DFT results

crystal  space group  system  measured  theory  remark  calculated band gap [eV]
ordered Na₀.₇₅Li₀.₂₅CuO  Imm2, orthorhombic  -  -  HSE06+D4  -  2.59
KMgSb  P63mc  (10-10) surface, 8.3 Å film  -  PBEsol  -  0.77
NiPtSiGe  P4mm, tetragonal  -  -  PBEsol  -  0.00
rocksalt PbS  -  (001) face, 15.0 Å slab  bulk PbS (cubic, Fm-3m): band gap = 0.41 eV (298 K)  WC  -  0.74
CdI2-type MgI2  P-3m1  sheet, 3 layers  -  PBE+D3(BJ)  -  3.60
lead cadmium telluride (PbCdTe₂)  R3m, rhombohedral  freestanding sheet, 1 ML  -  HSE06@PBE  doubtful: the k-mesh, or the interpolation on it, may be too coarse  1.64
Co₉Cu intermetallic  Amm2, orthorhombic  (010) face, 18.8 Å slab  -  LDA  -  0.00
rock-salt ScN  Fm-3m  (001) surface, 6.7 Å film  bulk ScN (rock salt, Fm-3m): band gap = 1.2 eV (ARPES)  PW91  doubtful: the gap is so narrow that the bands may be crossed or inverted  0.12
β-SnTe  -  (001) face, 15.7 Å slab  bulk SnTe (NaCl type, Fm-3m): band gap = 0.18 eV (at L)  LDA  -  0.26
ordered Cd₀.₆Zn₀.₄Se₀.₈Te₀.₂  Cm, monoclinic  -  -  HSE06@PBE  -  1.37
ScNi4N5  P4/mmm  -  -  r²SCAN  -  0.00
Si₂C₃  C2/m, monoclinic  -  -  PBEsol  -  0.65
CaCN2  R-3m  (11-20) surface, 7.4 Å film  -  LDA  -  3.26
ordered CdS₀.₄Se₀.₂Te₀.₄  R3m, rhombohedral  (112̄0) face, 6.5 Å slab  -  PBEsol  -  1.52
ScGa intermetallic  Pm3̄m, cubic  -  -  PBE  -  0.00
ordered Hf₀.₅Zr₀.₅NbO₄  Pm, monoclinic  -  -  PBEsol  -  0.00